In4NP2Sb [P-4m2] / HSE03 (remark: without LO-TO splitting) / highest-frequency Γ mode without LO–TO splitting: 389 cm-1
cubic perovskite CsHgF3 [Pm-3m], -1.2% biaxial strain in the (111) plane / DFT (PBEsol) (remark: without LO-TO splitting) / highest-frequency Γ mode without LO–TO splitting: 372 cm-1
Ca1 Sn1 Te2 [P4/mmm] / DFT (PBEsol) / K0: 44 GPa
Cd3Zn2STe4 [Cm], -2.4% biaxial strain in the (010) plane / r2SCAN meta-GGA / E_strained − E_unstrained: 9.043 meV per atom / mean in-plane normal stress in the tension-positive convention: -2.000 GPa
C4 Si3 Ti1 [Pmm2] / DFT (PBEsol) / harmonic mean of the directional hole effective masses: 1.053 m_e / G_VRH: 105.8 GPa / polycrystalline Young's modulus (Hill): 270.8 GPa / Voigt-Reuss-Hill Poisson ratio ν_VRH: 0.279 / polycrystalline longitudinal elastic wave velocity vl: 10.07 km s⁻¹
Ni6 W1 Zn1 [P4/mmm] / HSE06 hybrid DFT / mean atomic volume: 11.3 Å³/atom
Mo2 Rh3 Ru1 Si2 [I4mm], -1.6% uniaxial strain along [110] / HSE06 hybrid DFT / calculated Eg: 0.00 eV
Mo1 Ni4 [R-3m] / WC / spin polarization near the Fermi level: -55.06 % / largest single-site spin moment (m_max): 0.560 μ_B
La1 S2 Sc1 [R3m] / PET-OMat-S (machine-learned potential) / G_VRH: 48.12 GPa / polycrystalline Young's modulus (Hill): 121.2 GPa / elastic tensor component C11: 132.2 GPa / elastic tensor component C12: 49.75 GPa / elastic tensor component C13: 61.24 GPa / elastic tensor component C33: 150.3 GPa
fluorite-type CoSi2 [Fm-3m], +2.25% shear strain between [110] and [001] / PET-OMat-S (machine-learned potential) / wavenumber of the lowest-lying optical phonon at the Brillouin zone centre (negative if imaginary): 311.1 cm-1
Ge2 Si3 [Cm] / PET-OMat-S (machine-learned potential) / wavenumber of the lowest-lying optical phonon at the Brillouin zone centre (negative if imaginary): 79.07 cm-1
P3 S2 Te1 Y6 [C2/m] / r2SCAN meta-GGA / shortest P–neighbor distance in the first coordination shell: 2.705 Å / first-shell P bond distance (max.): 2.835 Å
Rh5 Ti1 [Cmmm], +2% uniaxial strain along [001] / DFT (PBEsol) / density of states within about 0.2 eV of the Fermi energy: 1.088 states/eV per atom / E_strained − E_unstrained: 4.624 meV per atom / stress along the uniaxial loading direction (positive for tension): 5.356 GPa
Na1 Rh1 Se2 [R-3m] / DFT-LDA / wavenumber of the lowest-lying optical phonon at the Brillouin zone centre (negative if imaginary): 118.9 cm-1
La2AsTe [P4/mmm] / r2SCAN meta-GGA / elastic tensor component C13: 18.22 GPa / elastic tensor component C33: 157.4 GPa / elastic tensor component C44: 22.38 GPa / Voigt-Reuss-Hill Poisson ratio ν_VRH: 0.265 / polycrystalline longitudinal elastic wave velocity vl: 4.254 km s⁻¹ / vt (polycrystal): 2.404 km s⁻¹
PtAu2 [Cmcm] / rSCAN (remark: doubtful: it includes the strain energy of another functional's geometry) / E_form: 0.05 eV per atom
Bi2O2Se (bismuth oxyselenide) [I4/mmm], -1% uniaxial strain along [100] / r2SCAN meta-GGA / E_strained − E_unstrained: 0.726 meV per atom / stress along the uniaxial loading direction (positive for tension): -1.269 GPa
Ba1 Mg1 Te2 [R3m] / DFT (PBEsol) (remark: doubtful) / me*: 0.52 m_e
Ca3InO [Pm-3m] / PET-OMAD-S (machine-learned potential) (remark: without LO-TO splitting) / highest-frequency Γ mode without LO–TO splitting: 267 cm-1
YNbO4 (yttrium niobate) [C2/m] / MACE-MPA-0 (machine-learned potential) / mean atomic volume: 15.9 Å³/atom; vs measured: YNbO4 (C2/c): volume 12.36 Å³/atom (diffraction)
Al1 In2 N3 [Imm2] / HSE06 hybrid DFT / calculated Eg: 1.61 eV
MgCd2Zn3Te6 [P3m1] / r2SCAN+D3(BJ)-ATM / me*: 0.12 m_e
CaWO4 [I41/a], +2.25% shear strain between [110] and [001] / PET-MAD-S 1.6 (machine-learned potential) (remark: without LO-TO splitting) / highest-frequency Γ mode without LO–TO splitting: 934 cm-1; vs measured: unstrained CaWO4 (I41/a): highest zone-centre phonon 911 cm⁻¹ (room-temperature Raman scattering)
As1 Lu1 O8 P1 Y1 [I-4m2] / r2SCAN meta-GGA / static εr: 9.3
Mn1 Ti3 [Immm], at 3 GPa / r2SCAN meta-GGA (remark: without LO-TO splitting) / highest-frequency Γ mode without LO–TO splitting: 290 cm-1
Cu1 Rh1 Ru1 Ta1 [Pmmm] / HSE06 hybrid DFT / density of states within about 0.2 eV of the Fermi energy: 0.579 states/eV per atom / average band velocity magnitude at EF: 4.013 10⁵ m/s
AgTi [Cmme], on the lattice of MgTi / r2SCAN meta-GGA / total EPC strength λ: 0.934 / mean free path le of conduction electrons at 300 K: 4.081 nm
HfZr3C2N2 [Pmmm], on the lattice of HfTi3C2N2 / r2SCAN meta-GGA / average nearest-neighbour interatomic distance: 2.171 Å / mean distance d_avg of the 6 nearest atoms from the Zr site: 2.189 Å
Al1 As1 In2 Sb2 [I-4m2] / r2SCAN meta-GGA (remark: without LO-TO splitting) / highest-frequency Γ mode without LO–TO splitting: 321 cm-1
Ca2 Se3 Sr1 [P-3m1] / r2SCAN meta-GGA / mean atomic volume: 27.8 Å³/atom
S1 Se5 Sn3 [R3], +2.4% shear strain between [1-100] and [11-20] / rVV10 (remark: without LO-TO splitting) / highest-frequency Γ mode without LO–TO splitting: 261 cm-1
MgTaN2 [I41/amd] / HSE06 hybrid DFT / mean atomic volume: 10.1 Å³/atom